{"compound": "Zr3C2As", "space_group": "P63/mmc", "method": "PBEsol", "remark": "without LO-TO splitting", "highest optical phonon frequency at Γ [1/cm]": 581}
{"compound": "Rh2CuAl", "space_group": "I4/mmm", "system": "on the lattice of Pt2CuAl", "method": "r2SCAN", "remark": "without LO-TO splitting", "highest optical phonon frequency at Γ [1/cm]": 266}
{"compound": "Ag2SrTe2", "space_group": "P-3m1", "method": "MACE-MPA-0 (machine-learned potential)", "remark": "without LO-TO splitting", "highest optical phonon frequency at Γ [1/cm]": 116}
{"compound": "EuAgTeF", "space_group": "P4/nmm", "system": "on the lattice of EuAgSeF", "method": "HSE06", "remark": "without LO-TO splitting", "highest optical phonon frequency at Γ [1/cm]": 288}
{"compound": "A15 AuV3", "space_group": "Pm-3n", "system": "-1.2% biaxial strain parallel to (001)", "method": "MACE-MPA-0 (machine-learned potential)", "remark": "without LO-TO splitting", "highest optical phonon frequency at Γ [1/cm]": 218}
{"compound": "Ga5In2N6Sb", "space_group": "R3m", "method": "PET-OMAD-S (machine-learned potential)", "remark": "without LO-TO splitting", "highest optical phonon frequency at Γ [1/cm]": 701}
{"compound": "Al3N2P", "space_group": "I-4m2", "method": "N12", "remark": "without LO-TO splitting", "highest optical phonon frequency at Γ [1/cm]": 660}
{"compound": "In4AgCu", "space_group": "P4/mmm", "method": "SevenNet-l3i5 (machine-learned potential)", "remark": "without LO-TO splitting", "highest optical phonon frequency at Γ [1/cm]": 137}
{"compound": "Nb2H", "space_group": "C222", "method": "vdW-DF-cx", "remark": "without LO-TO splitting", "highest optical phonon frequency at Γ [1/cm]": 1435}
{"compound": "SrGeV2O8", "space_group": "C2/m", "method": "CHGNet 0.3.0 (machine-learned potential)", "remark": "without LO-TO splitting", "highest optical phonon frequency at Γ [1/cm]": 891}
{"compound": "2H-niobium diselenide", "space_group": "P63/mmc", "system": "+1.5% [1-100]/[0001] shear strain", "method": "rVV10", "remark": "without LO-TO splitting", "highest optical phonon frequency at Γ [1/cm]": 281}
{"compound": "NbHfCN", "space_group": "P-6m2", "method": "PBEsol", "remark": "without LO-TO splitting", "highest optical phonon frequency at Γ [1/cm]": 715}
{"compound": "Au5Pt", "space_group": "Cmmm", "system": "-3.6% biaxial strain parallel to (100)", "method": "EAM (force field)", "remark": "without LO-TO splitting", "highest optical phonon frequency at Γ [1/cm]": 146}
{"compound": "AgCa2LiBr6", "space_group": "R3", "system": "ε_[1-100] = +3%, uniaxial", "method": "PET-OMat-S (machine-learned potential)", "remark": "without LO-TO splitting", "highest optical phonon frequency at Γ [1/cm]": 215}
{"compound": "YLaCN2O2", "space_group": "P3m1", "method": "PBEsol", "remark": "without LO-TO splitting", "highest optical phonon frequency at Γ [1/cm]": 2113}
{"compound": "Ca3MgO4", "space_group": "Cmmm", "method": "PBEsol", "remark": "without LO-TO splitting", "highest optical phonon frequency at Γ [1/cm]": 523}
{"compound": "ordered Mg0.4Cd0.6S", "space_group": "Imm2", "system": "-1% biaxial strain parallel to (100)", "method": "r2SCAN", "remark": "without LO-TO splitting", "highest optical phonon frequency at Γ [1/cm]": 360}
{"compound": "Ga2AlP2Sb", "space_group": "I-4m2", "method": "PET-OMat-S (machine-learned potential)", "remark": "without LO-TO splitting", "highest optical phonon frequency at Γ [1/cm]": 400}
{"compound": "MgTlO6I", "space_group": "P312", "system": "at 12 GPa", "method": "PBEsol", "remark": "without LO-TO splitting", "highest optical phonon frequency at Γ [1/cm]": 741}
{"compound": "WAlYS6", "space_group": "P312", "method": "PET-MAD-S 1.6 (machine-learned potential)", "remark": "without LO-TO splitting", "highest optical phonon frequency at Γ [1/cm]": 419}
{"compound": "linzhiite (iron disilicide)", "system": "ε_[001] = -2%, uniaxial", "method": "PBEsol", "remark": "without LO-TO splitting", "highest optical phonon frequency at Γ [1/cm]": 589}
{"compound": "CrCu2S4", "space_group": "I-42m", "system": "pressure: 2 GPa", "method": "r2SCAN+rVV10", "remark": "without LO-TO splitting", "highest optical phonon frequency at Γ [1/cm]": 483}
{"compound": "Al3Ni8C", "space_group": "P422", "method": "r2SCAN", "remark": "without LO-TO splitting", "highest optical phonon frequency at Γ [1/cm]": 553}
{"compound": "InYS3", "space_group": "Pnma", "method": "PBEsol", "remark": "without LO-TO splitting", "highest optical phonon frequency at Γ [1/cm]": 325}
{"compound": "AlSb", "space_group": "F-43m", "system": "+1.6% biaxial strain in the (110) plane", "method": "r2SCAN", "remark": "without LO-TO splitting", "highest optical phonon frequency at Γ [1/cm]": 310, "observed": "unstrained AlSb (F-43m): highest zone-centre phonon 319 cm⁻¹ (infrared reststrahlen reflectivity)"}
{"compound": "Al2Ga2N3As", "space_group": "Cmm2", "system": "same cell size and shape as Ga2Al2N3P", "method": "PET-OMat-S (machine-learned potential)", "remark": "without LO-TO splitting", "highest optical phonon frequency at Γ [1/cm]": 591}
{"compound": "IrCaLiH6", "space_group": "F-43m", "method": "MACE-MPA-0 (machine-learned potential)", "remark": "without LO-TO splitting", "highest optical phonon frequency at Γ [1/cm]": 2082}
{"compound": "CuRh2Hf", "space_group": "P4/mmm", "method": "HSE06", "remark": "without LO-TO splitting", "highest optical phonon frequency at Γ [1/cm]": 217}
{"compound": "NbMg4O5", "space_group": "I4/m", "method": "HSE06", "remark": "without LO-TO splitting", "highest optical phonon frequency at Γ [1/cm]": 545}
{"compound": "ZrW2Si2", "space_group": "P4/mbm", "method": "PBEsol", "remark": "without LO-TO splitting", "highest optical phonon frequency at Γ [1/cm]": 426}
{"compound": "L21 AlCo2Ti", "system": "+1.2% biaxial strain parallel to (001)", "method": "EAM (force field)", "remark": "without LO-TO splitting", "highest optical phonon frequency at Γ [1/cm]": 282}
{"compound": "ordered Sr0.5Ca0.5O", "space_group": "R-3m", "system": "-3% biaxial strain parallel to (11-20)", "method": "PBEsol", "remark": "without LO-TO splitting", "highest optical phonon frequency at Γ [1/cm]": 469}